With GGA-PBE, we obtain for ordered W0.5Mo0.5O2 in No. 187 an effective mass of electrons of 0.63 m_e.
Calculations on WMo3Te8 in Imm2 with rev-vdW-DF2 yield an a-axis lattice constant of 3.535 angstrom, a unit-cell parameter b of 28.14 angstrom, a c-axis length of 6.123 angstrom, a ρ of 8.139 g/cm3 and a ⟨dNN⟩ of 2.732 angstrom.
With B3LYP, we obtain for Ba2ScTaO6 in No. 25 (uniaxially strained by +3% along [100]) a calculated minimum vertical band gap of 2.992 eV. Measurements on unstrained Ba2ScTaO6 (Fm-3m) find a band gap of 4.66 eV (powder, diffuse reflectance).
Calculations on CoNi3Si8 in No. 123 with DFT-LDA yield a V/N of 12.6 Å^3/atom.
Calculations on ordered Mg0.25Cd0.75Se in No. 38 with GGA-PBE yield an effective mass of electrons of 0.09 m_e.
With r²SCAN, we obtain for Mg2Co3Cu3C2 in P-4m2 (on the lattice of Mg2Co3Pt3C2) a ⟨dNN⟩ of 2.158 angstrom and a mean Cu-site bond distance (CN = 2) of 2.008 angstrom.
Calculations on calcite-type indium orthoborate ((0001) biaxial strain, ε = -1.5%) with GGA-PBEsol yield a strain energy per atom of 4.990 meV atom⁻¹ and a ⟨σ∥⟩ (tension positive) of -4.863 GPa.
Calculations on PdPt3Ge4 in No. 6 with GGA-PBE (remark: doubtful: it includes the strain energy of another functional's geometry) yield a formation energy from the elements of -0.46 eV/atom.
With rev-vdW-DF2, we obtain for ordered Sn2.5Ge0.5C2 in No. 160 ((0001) biaxial strain, ε = +1.5%) a density of electronic states g(E) within roughly 0.2 eV on either side of the Fermi level of 0.158 states/eV per atom, a strain energy per atom of 1.679 meV atom⁻¹ and a ⟨σ∥⟩ (tension positive) of 1.546 GPa.
Calculations on SrV2TlO6 in No. 123 with PBE+U yield an a-axis lattice constant of 5.519 angstrom and a c-axis length of 3.930 angstrom.
With DFT-LDA, we obtain for lead(II) bromide in No. 64 ((001) biaxial strain, ε = +1%) a calculated minimum vertical band gap of 2.346 eV. In the lab, unstrained PbBr2 (Pnma) shows a band gap of 4.23 eV (from exciton spectrum).
Calculations on CsCuO2 in Cmcm with DFT-LDA yield a hole eff. mass (directional harmonic avg.) of 2.878 m_e.
With MACE-MPA-0 (machine-learned potential), we obtain for CoNi4Si10 in No. 166 (uniaxially strained by -1% along [0001]) a V/N of 13.3 Å^3/atom.
Calculations on Ni9Pt2Pd in No. 123 with DFT-LDA yield a calculated band-gap energy of 0.00 eV.
Calculations on Hf3Ti4N7 in R-3m (at 8 GPa) with GGA-PBE yield an a-axis lattice constant of 3.073 angstrom, a c-axis length of 52.51 angstrom, a ρ of 9.572 g/cm3, a ⟨dNN⟩ of 2.163 angstrom, a shortest Hf–neighbor distance in the first coordination shell of 2.205 angstrom and a longest center-to-vertex distance in the Hf coordination polyhedron of 2.226 angstrom.
Calculations on CoIrNi2Si8 in No. 166 (uniaxially strained by +2% along [0001]) with GGA-PBEsol yield a mean lateral strain ε_lat of -0.611 %.
Calculations on Sr2ZrNbO6 in No. 123 with SevenNet-l3i5 (machine-learned potential) yield a V/N of 14.2 Å^3/atom.
Calculations on Ru4PdNi3Si4 in No. 6 with GGA-PBEsol yield a V/N of 12.2 Å^3/atom.
With GGA-PBEsol, we obtain for 4H-germanium carbide in No. 186 ((0001) in-plane biaxial strain of +2%, no out-of-plane cell relaxation) an effective mass of electrons of 0.37 m_e.
Calculations on FeCoPt in No. 107 with DFT-LDA yield a magnetic moment of 1.51 μ_B/atom.
Calculations on SbScS2Te in Imm2 with r2SCAN+rVV10 yield a calculated minimum vertical band gap of 0.786 eV.
Calculations on Al4N3F3 in C2 (+2% biaxial strain in the (001) plane) with GGA-PBE yield a calculated band-gap energy of 2.74 eV.
With LAK, we obtain for AlCu in Pm-3m a V/N of 13.3 Å^3/atom. As measured, AlCu (C2/m) has a volume of 14.03 Å³/atom (diffraction).
Calculations on SnGe6C in No. 156 (uniaxially strained by +2% along [0001]) with DFT-LDA yield a density of electronic states g(E) within roughly 0.2 eV on either side of the Fermi level of 0.053 states/eV per atom, a strain energy per atom of 4.561 meV atom⁻¹ and a uniaxial normal stress (compression negative) of 3.533 GPa.